Task: estimate the DFT-LDA result for boron incorporated on the carbon sublattice (BC) in rocksalt hafnium carbide (No. 225) (1 in every 16 substituted).
Answer: density of states within about 0.4 eV of the Fermi energy 0.170 states/eV per atom

Task: estimate the r²SCAN result for Ti2RuOs (Fm-3m).
Answer: density of states within about 0.4 eV of the Fermi energy 0.223 states/eV per atom

Q: What does BLYP give for LaBC (I4mm)?
A: The density of states within about 0.4 eV of the Fermi energy is 0.416 states/eV per atom.

Task: estimate the r2SCAN+D3(BJ) result for bromine incorporated on the sulfur sublattice (BrS) (site 4 of 4) in ordered SnSSe0.5Te0.5 (No. 1) (1 in every 8 substituted).
Answer: density of states within about 0.4 eV of the Fermi energy 0.222 states/eV per atom

Task: estimate the DFT-LDA result for Si6C5Ge (No. 25).
Answer: density of states within about 0.4 eV of the Fermi energy 0.081 states/eV per atom

Q: What does WC give for a neutral interstitial hydrogen atom (H_i) in NaPt3B (No. 191) (30 atoms per supercell)?
A: The density of states within about 0.4 eV of the Fermi energy is 0.276 states/eV per atom.

Task: estimate the GGA-PBE result for body-centered tetragonal indium.
Answer: density of states within about 0.4 eV of the Fermi energy 0.452 states/eV per atom, unscreened plasma energy averaged over polarisation directions 10.04 eV, ab-plane unscreened plasma frequency 10.13 eV, c-axis Drude plasma frequency 9.857 eV, direction-averaged ρλ 7.515 10⁻¹⁶ Ω m² and resistivity–mean free path product in the basal plane 7.345 10⁻¹⁶ Ω m²
Measurements on it find a plasma energy of 10.9 eV (unrestricted Drude plus two-Lorentz fit).

Q: What does GGA-PBE give for a neutral interstitial hydrogen atom (H_i) in A15 niobium-germanium (No. 223) (32 atoms per supercell) (remark: doubtful)?
A: The density of states within about 0.4 eV of the Fermi energy is 0.938 states/eV per atom.

Q: What does WC give for MgLaTl (P-62m)?
A: The density of states within about 0.4 eV of the Fermi energy is 0.512 states/eV per atom.

Q: What does GGA-PBEsol give for selenium incorporated on the nitrogen sublattice (SeN) in titanium nitride (TiN) (No. 139) (-0.75% biaxial strain in the (001) plane, 1/16 doping)?
A: The density of states within about 0.4 eV of the Fermi energy is 0.398 states/eV per atom.

Task: estimate the rVV10 result for Pt3TeSe5 (P3m1).
Answer: density of states within about 0.4 eV of the Fermi energy 0.317 states/eV per atom

Task: estimate the rVV10 result for NbSnS3Se (Cm).
Answer: density of states within about 0.4 eV of the Fermi energy 0.229 states/eV per atom